Compound & Space group & Case & Theory & Remark & Result & measured \\
\hline
CrMoPtRh5 & Amm2, orthorhombic & - & r2SCAN & - & atomic volume 14.0 Å^3/atom & - \\
BaMn3S4 & Pma2 & - & r2SCAN & - & computed smallest direct gap 1.76 eV & - \\
silicon dioxide & I4/mcm, tetragonal & - & r2SCAN & - & shear elastic modulus 29 GPa; elastic modulus (E) 73 GPa & SiO2 (P3121): shear modulus 44.3 GPa (295 K, Voigt-Reuss-Hill average of measured elastic constants); SiO2 (amorphous, vitreous): Young's modulus 73 GPa (298 K) \\
O5PdRuY & P2_1/c, monoclinic & - & HSE06 & - & computed smallest direct gap 1.67 eV; ρ 6.60 g/cm^3 & - \\
FeNi2(001) & Cmcm, orthorhombic & - & r2SCAN & - & WF 5.01 eV & - \\
silicon pyrophosphate & P2_1, monoclinic & NSP calculation & r2SCAN & - & computed smallest direct gap 6.87 eV & - \\
AlF7Pb & Imma, orthorhombic & - & HSE06 & - & computed smallest direct gap 5.55 eV & - \\
CaPbTe2 & R-3m, rhombohedral & NSP calculation & r²SCAN+rVV10 & - & shear elastic modulus 25.5 GPa; elastic modulus (E) 63.8 GPa & - \\
O9V8 & R-3c, rhombohedral & - & r²SCAN+U & - & maximum local magnetic moment 2.01 μ_B; saturation magnetic polarisation Js 0.00 T; ferromagnetic stabilization energy relative to the lowest competing magnetic order -235 meV per magnetic atom & - \\
BiCoGaO6 & P312 & - & r²SCAN+U+rVV10 & - & formation energy from the elements -1.26 eV/atom & - \\
NaScTe2 & R-3m, rhombohedral & - & HSE06 & - & computed smallest direct gap 2.15 eV & - \\
AsSc3Se6 & F222, orthorhombic & - & r²SCAN+rVV10 & - & magnetic moment per atom 0.00 μB/atom & - \\
Te4V & P4/mcc, tetragonal & - & r²SCAN+rVV10 & - & formation energy from the elements -0.24 eV/atom & - \\
Ti2VSiP5 & P3m1 & - & r²SCAN+rVV10 & - & ρ 3.66 g/cm^3; formation energy with respect to competing phases 154 meV/atom; atomization energy per atom 4.85 eV/atom; D(EF) 0.42 per eV per atom & - \\
Nb2WO8 & Cm & - & r2SCAN & - & magnetic moment per atom 0.00 μB/atom & - \\
PrAuSbAs & P4/nmm & - & r2SCAN & - & formation energy from the elements -0.83 eV/atom & - \\
Hf2NiO5 & P2_1/c, monoclinic & - & r²SCAN+U & - & maximum local magnetic moment 1.63 μ_B; saturation magnetic polarisation Js 0.00 T; ferromagnetic stabilization energy relative to the lowest competing magnetic order -64 meV per magnetic atom & - \\
CrMnO6Ru & P4_2nm, tetragonal & element: Ru & PBEsol+U+V & - & mean Hubbard parameter U from linear-response calculations 5.56 eV; linear-response inter-site V averaged over the ligands 1.44 eV; PBEsol+U+V d-orbital weight at the VBM 13 % & - \\
PSe3Y & Pc, monoclinic & - & r²SCAN+rVV10 & - & magnetic moment per atom 0.00 μB/atom & - \\
AgS18V9Y2 & C2/m, monoclinic & double counting: fixed, bands: pbesol, kelvin: 600 & PBEsol+DMFT at 600 K with a fixed double counting & - & magnetic-ion PDOS normalized to the total DOS at the poorer DMFT gap edge (0 when the gap is absent or determined by a wide band) 0.00 % & - \\
Ge2WO5 & Pbcn & - & r2SCAN & - & ρ 5.88 g/cm^3; formation energy with respect to competing phases 217 meV/atom; atomization energy per atom 5.37 eV/atom & - \\
Al2Fe3 & I4_1/amd, tetragonal & - & r2SCAN & the magnetic order is undecided & maximum local magnetic moment 2.70 μ_B; ferromagnetic stabilization energy relative to the lowest competing magnetic order -1 meV per magnetic atom & - \\
LaMnAlO4 & P4/nmm & - & r²SCAN+U & - & atomic volume 12.0 Å^3/atom & - \\
LuMgN5O15(1-12) & P1, triclinic & - & r2SCAN & may be polar & specific surface energy 0.29 J m⁻² & - \\